{"compound": "CdZnSSe", "space_group": "P3m1", "method": "PET-MAD-S 1.6+D3(BJ) (machine-learned potential)", "volume [A^3/atom]": 23.6}
{"compound": "RuTiW₂O₈", "space_group": "Pm, no. 6", "method": "PET-OMAD-S (machine-learned potential)", "volume [A^3/atom]": 10.8}
{"compound": "diamond cubic Si", "space_group": "Fd-3m", "method": "DFT-r2SCAN", "volume [A^3/atom]": 20.1, "observed": "volume 20.02 Å³/atom (298 K, diffraction)"}
{"compound": "cristobalite-like boron arsenate", "method": "CHGNet 0.3.0 (machine-learned potential)", "volume [A^3/atom]": 12.0, "observed": "volume 11.26 Å³/atom (diffraction)"}
{"compound": "GaSbSe₂Te", "space_group": "R3m, no. 160", "method": "PBE+D3(BJ)", "volume [A^3/atom]": 25.4}
{"compound": "Cd₂SeTe", "space_group": "P3m1, no. 156", "system": "(0001)-plane biaxial strain: +1.5%", "method": "SevenNet-l3i5 (machine-learned potential)", "volume [A^3/atom]": 33.8}
{"compound": "yttrium orthoaluminate", "space_group": "I4/mcm, no. 140", "method": "DFT-PBE", "volume [A^3/atom]": 10.3, "observed": "YAlO3 (P63/mmc): volume 12.34 Å³/atom (diffraction)"}
{"compound": "Nb₃Sr₂BaO₉", "space_group": "P4/mmm, no. 123", "method": "DFT-PBE", "volume [A^3/atom]": 13.6}
{"compound": "BiTl₃F₆", "space_group": "Fm3̄m, no. 225", "system": "2 GPa", "method": "DFT-PBE", "volume [A^3/atom]": 22.3}
{"compound": "Cu₂TiHfGe₂", "space_group": "Cmmm, no. 65", "method": "DFT-PBE", "volume [A^3/atom]": 15.7}
{"compound": "SnWSeTe3", "space_group": "P3m1", "system": "at 3 GPa", "method": "DFT (LDA)", "volume [A^3/atom]": 24.6}
{"compound": "ZrHgN₂", "space_group": "R3̄m, no. 166", "method": "MACE-MPA-0 (machine-learned potential)", "volume [A^3/atom]": 13.7}
{"compound": "Cd₅S₃Se₂", "space_group": "R3m, no. 160", "system": "8 GPa", "method": "Stillinger-Weber (force field)", "volume [A^3/atom]": 23.1}
{"compound": "SnKI₂Br", "space_group": "Amm2, no. 38", "system": "3 GPa", "method": "DFT-r2SCAN", "volume [A^3/atom]": 39.7}
{"compound": "AlGaSc₂O₆", "space_group": "R3, no. 146", "method": "DFT (LDA)", "volume [A^3/atom]": 9.9}
{"compound": "anatase titania", "space_group": "I4₁/amd, no. 141", "method": "r2SCAN+rVV10", "volume [A^3/atom]": 11.4, "observed": "volume 11.17 Å³/atom (diffraction)"}
{"compound": "TiZr₂HfO₈", "space_group": "Cm, no. 8", "system": "(010)-plane biaxial strain: +0.75%", "method": "DFT-r2SCAN", "volume [A^3/atom]": 13.6}
{"compound": "TaTi₂HfSi₄", "space_group": "Pmmm, no. 47", "system": "16 GPa", "method": "DFT-PBE", "volume [A^3/atom]": 14.3}
{"compound": "tetragonal Ba-122", "space_group": "I4/mmm, no. 139", "system": "(001)-plane biaxial strain: +3%", "method": "PET-OMAD-S (machine-learned potential)", "volume [A^3/atom]": 19.3, "observed": "unstrained BaFe2As2 (I4/mmm): volume 20.43 Å³/atom (293 K, diffraction)"}
{"compound": "V₄GeSn₃", "space_group": "Cm, no. 8", "method": "DFT-PBEsol", "volume [A^3/atom]": 18.9}
{"compound": "rutile-type calcium bromide", "method": "DFT-r2SCAN", "volume [A^3/atom]": 33.8, "observed": "CaBr2 (Pnnm): volume 32.74 Å³/atom (diffraction)"}
{"compound": "anti-NiAs-type niobium mononitride", "system": "+1% [0001] uniaxial strain", "method": "DFT-r2SCAN", "volume [A^3/atom]": 11.0, "observed": "unstrained NbN (P63/mmc): volume 10.55 Å³/atom (diffraction)"}
{"compound": "ZrAlCN", "space_group": "P4/mmm, no. 123", "system": "(001)-plane biaxial strain: +0.75%", "method": "DFT-PBEsol", "volume [A^3/atom]": 11.2}
{"compound": "Sr2ZrNbO6", "space_group": "P4/mmm", "method": "PET-MAD-S 1.6 (machine-learned potential)", "volume [A^3/atom]": 13.7}